Simulation summary

compound  space group  system  theory  remark  result  experimental value
LuCo3  R-3m, rhombohedral  -  rVV10  -  spin moment of Lu 0.16 μB; spin moment of Co 1.51 μB  -
Ba2B10O17  P-1, triclinic  -  revPBE  it relaxed far from the starting structure  volume 11.7 Å³/atom  volume 10.64 Å³/atom (296 K, diffraction)
spessartine (Mn3Al2Si3O12)  -  -  rev-vdW-DF2  -  elastic constant C33 284 GPa; elastic constant C44 81.2 GPa; elastic constant C66 81.2 GPa  C44 95.2 GPa (spessartite, garnet, single crystal, 298 K, 95 mol% spessartite)
EuZn2P2  P-3m1, trigonal  -  PBE0  -  magnetic moment 1.40 μB/atom  saturation moment per atom 1.36 μB (trigonal CaAl2Si2-type, single crystal, 2 K, SQUID magnetisation isotherm)
Cs2Hg3S4  Ibam  -  B3LYP  -  calculated least direct gap 3.01 eV  band gap 2.81 eV (direct)
LuNiSi3  Cmmm, orthorhombic  -  HSEsol  -  formation energy -0.76 eV/atom  -
A15 V3Ir  Pm-3n, cubic  -  LDA  -  volume 12.9 Å³/atom  volume 13.70 Å³/atom (diffraction)
pyrite-type manganese ditelluride  Pa-3, cubic  -  rev-vdW-DF2  -  volume 23.2 Å³/atom  volume 27.89 Å³/atom (diffraction)
manganese iodide (MnI2)  P-3m1, trigonal  using the Hubbard-U-corrected r2SCAN-rVV10 structure  G₀W₀@r2SCAN  -  calculated least direct gap 4.31 eV  MnI2 (P-3m1): band gap 4.4 eV (film, 1 layer, scanning tunnelling microscopy and spectroscopy)
RuIn3  P4_2/mnm, tetragonal  -  LAK  -  lattice constant a 7.156 Å; lattice constant c 7.459 Å  a = 7.003, c = 7.247 Å (diffraction)
Bi2WO6  Pca21  -  r2SCAN, corrected for spin-orbit coupling  -  formation energy -1.73 eV/atom  formation enthalpy -1441 kJ/mol (oxide-melt solution calorimetry)
barium manganese fluoride (BaMnF4)  Cmc2_1, orthorhombic  -  PBE+D3  -  elastic constant C33 66.4 GPa; elastic constant C44 16.9 GPa; elastic constant C66 20.8 GPa  -
zircon erbium orthovanadate  -  -  r2SCANh  -  isotropic shear modulus 59.0 GPa; isotropic Young's modulus 157 GPa; isotropic Poisson's ratio 0.330; elastic constant C11 280 GPa; elastic constant C12 55.3 GPa; elastic constant C13 95.3 GPa  C11 256.6 GPa (Brillouin scattering), C12 53 GPa (Brillouin scattering), C13 79 GPa (Brillouin scattering)
C15 ZrMo2  Fd-3m  -  vdW-DF-cx  -  isotropic shear modulus 59.8 GPa; isotropic Young's modulus 163 GPa; isotropic Poisson's ratio 0.365; elastic constant C11 271 GPa; elastic constant C12 168 GPa; elastic constant C13 168 GPa  shear modulus 66.1 GPa (C15 Laves, polycrystal, corrected for porosity, sample contains 5% Mo, pulse-echo ultrasound)
rhombohedral titanium trifluoride  -  -  r2SCAN+D4  -  magnetic moment 0.25 μB/atom  -
barium chromate(V) (Ba3Cr2O8)  R-3m, rhombohedral  -  r2SCAN+rVV10  in its own antiferromagnetic order  magnetic moment 0.00 μB/atom  -
CsErZnTe3  Cmcm, orthorhombic  -  PBEsol  4f levels left out  calculated band gap 1.25 eV  band gap 2.12 eV (approximate value)
Heusler Ni2MnSn  Fm-3m  -  RPBE  -  spin moment of Ni 0.24 μB; spin moment of Mn 3.65 μB  -
cyclohexasulfur (sulfur)  -  -  rev-vdW-DF2  -  lattice constant a 10.636 Å; lattice constant c 4.192 Å  a = 10.9, c = 4.27 Å (rhombohedral)
alpha-MnMoO4  C2/m  -  r2SCAN0  -  calculated least direct gap 4.89 eV  -
NaVSi2O6  C2/c  -  r2SCAN  -  formation energy -2.83 eV/atom  -
KTA (potassium titanyl arsenate)  -  -  r2SCAN+rVV10  -  lattice constant a 13.076 Å; lattice constant b 6.555 Å; lattice constant c 10.734 Å  a = 13.138, b = 6.582, c = 10.787 Å (diffraction, on the paper's own axes)
La4InSbS9  P4_12_12, tetragonal  geometry optimized with r2SCAN  B3LYP  -  calculated least direct gap 3.62 eV  optical gap 2.07 eV
orthorhombic SiSe2  Ibam  -  r2SCAN+D3  -  volume 28.0 Å³/atom  volume 28.28 Å³/atom (diffraction)
K3Nb2AsSe11  Cc, monoclinic  -  optB86b-vdW  -  lattice constant a 14.879 Å; lattice constant b 12.878 Å; lattice constant c 9.884 Å; cell angle β 100.04 degrees  -
ω-tungsten diboride  -  -  HSE06+D3  -  formation energy -0.38 eV/atom  -
beta-gallium(III) oxide  C2/m, monoclinic  geometry optimized with r2SCAN  RPA  -  cohesive energy 4.71 eV per atom  cohesive energy 4.9031 eV per atom (β, monoclinic, 0 K)
ZnSc2S4  Fd-3m  -  RPBE  -  volume 21.6 Å³/atom  -
rock-salt nickel(II) oxide  -  -  r2SCAN+D4  -  longitudinal speed of sound 7.21 km/s; transverse speed of sound 3.84 km/s; Debye temperature 612 K  longitudinal speed of sound 6.58 km/s (298 K), transverse speed of sound 3.68 km/s (293 K), Debye temperature 578 K (NaCl structure, from elastic constants, from measured elastic constants)
molybdenum (Mo)  -  -  r2SCAN  -  volume 15.7 Å³/atom  volume 15.57 Å³/atom (diffraction)
L12 scandium trialuminide  -  -  PBE  -  formation energy -0.46 eV/atom  formation enthalpy -174 kJ/mol (L12 ordered cubic, 300 K)
cubic zirconium carbide  -  -  LAK  -  bulk modulus 224 GPa  bulk modulus 209 GPa (ultrasonic)